Computed values

At the DFT-LDA level, monoclinic PbSi4GeC4 (Cm) shows a DOS within ~0.2 eV of EF of 0.135 states/eV per atom. According to r²SCAN, wurtzite ZnTe (P63mc) ([1-100], [11-20] shear strain component = +1.8%) has a strain energy of 0.707 meV/atom and a shearing stress of 0.442 GPa. According to HSEsol, trigonal Au-Cu-In compound Au4CuIn (P3m1) has a computed band gap Eg of 0.00 eV. At the PET-OMat-S+D3(BJ) (machine-learned potential) level, tetragonal Rb2HgO2 (rubidium mercury oxide) (I4/mmm) (under biaxial strain of -3% in the (110) plane) shows a directionally averaged lattice thermal conductivity κL at 300 K of 1.953 W/m-K, a κL perpendicular to c at 300 K of 1.598 W/m-K, a c-axis lattice thermal conductivity at 300 K of 2.662 W/m-K and a lattice thermal conductivity (κxx + κyy + κzz)/3 at 300 K with one isotope per element of 1.958 W/m-K. At the DFT-LDA level, Y2Pt3Si (R-3m) shows a formation enthalpy of -1.19 eV/atom. According to GGA-PBEsol, hexagonal La-Rh-Zn compound LaRh2Zn3 (P6/mmm) has a DOS within ~0.2 eV of EF of 0.526 states/eV per atom, a G_Hill of 38.81 GPa, a VRH-averaged elastic modulus E of 105.4 GPa, a second-order elastic constant C11 of 147.9 GPa, a second-order elastic constant C12 of 97.27 GPa and a second-order elastic constant C13 of 105.5 GPa. According to GGA-PBEsol, Ba4GeS5 (I4) (at 2 GPa) (remark: without LO-TO splitting) has an ω_max(Γ) of 282 cm-1. According to GGA-PBEsol, cubic ScCo3B (scandium cobalt boride) (Pm-3m) has a net spin moment of 0.20 μB/atom. At the HSE level, rhombohedral Ba-Ir-Ni-Ga compound BaIrNiGa (R3m) shows a DOS within ~0.2 eV of EF of 0.440 states/eV per atom and an average band velocity magnitude at EF of 2.620 10⁵ m/s. According to GGA-PBEsol, tetragonal HfZrN2O (I4mm) ([110] axis strained uniaxially by +1%) has an average volume per atom of 17.5 Å³ per atom. At the GGA-PBEsol level, orthorhombic ordered Hf0.5Zr0.5O2 (Pmn21) shows an a-axis length of 3.306 angstrom, a unit-cell parameter b of 5.539 angstrom, a c-axis lattice parameter of 6.463 angstrom, a crystallographic density Dx of 9.362 g/cm³ and an average nearest-neighbor distance of 2.138 angstrom. According to PET-OMat-S (machine-learned potential), MgCd4Te2S3 (Cm) has an average volume per atom of 29.3 Å³ per atom. According to r²SCAN, rhombohedral C3Si5 (R3m) (remark: without LO-TO splitting) has an ω_max(Γ) of 829 cm-1. According to MACE-MPA-0 (machine-learned potential), rhombohedral Ba-Hg-Cu compound Ba2HgCu (R3m) has a second-order elastic constant C44 of 3.27 GPa, a VRH Poisson's ratio of 0.293, a polycrystalline longitudinal elastic wave velocity vl of 1.758 km s⁻¹, a vt (polycrystal) of 0.951 km s⁻¹ and a Debye temperature from elastic wave velocities of 90.64 K. At the MACE-MPA-0 (machine-learned potential) level, monoclinic ordered PbGe0.75Sn0.25 (Cm) (remark: doubtful: it relaxed to a cell whose proportions differ from the given one's by over 8%; without LO-TO splitting) shows an ω_max(Γ) of 195 cm-1. According to GGA-PBEsol, Cs2KZrOH5 (I4mm) (-1% uniaxial strain along [100]) has a lowest zone-centre optic mode frequency (negative when imaginary) of -128.7 cm-1, an average high-frequency dielectric constant of 3.347 and an orientationally averaged refractive index in the long-wavelength limit of 1.829. According to N12, stannite Cu2ZnSnS4 ([100] axis strained uniaxially by +0.75%) (remark: without LO-TO splitting) has an ω_max(Γ) of 349 cm-1. In the lab, unstrained Cu2ZnSnS4 (I-4) shows a highest zone-centre phonon of 352 cm⁻¹ (single crystal, polarised Raman scattering). At the rev-vdW-DF2+U level, orthorhombic LaFeSi3 (lanthanum iron silicide) (Fmm2) shows an average volume per atom of 17.0 Å³ per atom. According to HSE, monoclinic ordered LiGeAs0.5P0.5 (Pm) (remark: doubtful: the cell and its end members may not have kept one structure) has an enthalpy of mixing ΔH_mix from the R3m end members LiGeP and LiGeAs of 4.218 meV/atom. According to rev-vdW-DF2, hexagonal SrPdSb (strontium palladium antimonide) (P-6m2) ([1-100] axis strained uniaxially by +1%) has a DOS within ~0.2 eV of EF of 0.524 states/eV per atom, an average band velocity magnitude at EF of 5.681 10⁵ m/s, a strain energy of 0.714 meV/atom and a stress along the uniaxial loading direction (positive for tension) of 0.777 GPa. According to r2SCAN+rVV10, CuAl4 (R-3m) has a DOS within ~0.2 eV of EF of 0.347 states/eV per atom. At the r2SCAN+D3(BJ)-ATM level, trigonal Hf3S3Se2Te (P3m1) (under biaxial strain of +0.75% in the (0001) plane) shows a DOS within ~0.2 eV of EF of 0.139 states/eV per atom, a strain energy of 1.281 meV/atom and an average in-plane stress (tensile positive) of 1.081 GPa. According to GGA-PBEsol, LiScTe2 (R-3m) has a directional harmonic mean hole mass ⟨1/mh*⟩⁻¹ of 0.262 m₀, a G_Hill of 24.56 GPa, a VRH-averaged elastic modulus E of 60.88 GPa, a second-order elastic constant C11 of 81.51 GPa and a second-order elastic constant C12 of 21.81 GPa. According to PET-OMat-S (machine-learned potential), Cu3Te2 (R32) has a lowest zone-centre optic mode frequency (negative when imaginary) of 60.95 cm-1. At the N12 level, rock-salt PbSe ([111] axis strained uniaxially by -1.2%) (remark: without LO-TO splitting) shows an ω_max(Γ) of 27 cm-1. Measurements on unstrained PbSe (NaCl type, Fm-3m) find a zone-centre TO phonon of 44 cm⁻¹ (77 K). According to GW (G₀W₀@r2SCAN), cubic ordered In0.875Al0.125P (F-43m) (lattice parameters set to In7AlAs8 values) has a computed band gap Eg of 0.93 eV. At the r²SCAN level, monoclinic Hg-Cu compound Hg2Cu3 (C2/m) shows an incompressibility of 103 GPa. At the r²SCAN level, orthorhombic Ti-In compound Ti5In3 (Cmmm) shows a lowest zone-centre optic mode frequency (negative when imaginary) of 91.04 cm-1. According to SevenNet-l3i5 (machine-learned potential), orthorhombic VMoN (vanadium molybdenum nitride) (Imma) (remark: doubtful: it relaxed to a cell whose proportions differ from the given one's by over 8%) has a formation enthalpy of -0.62 eV/atom. At the HSE level, monoclinic Sr2LaSbO6 (C2/m) (remark: doubtful) shows an electron band mass of 0.55 m₀. At the PET-OMat-S (machine-learned potential) level, orthorhombic Ni-Pd compound NiPd5 (Cmmm) (remark: without LO-TO splitting) shows an ω_max(Γ) of 215 cm-1. At the HSE level, tetragonal ordered Ga0.2Al0.8As (I-4m2) shows a computed lowest direct bandgap of 2.159 eV.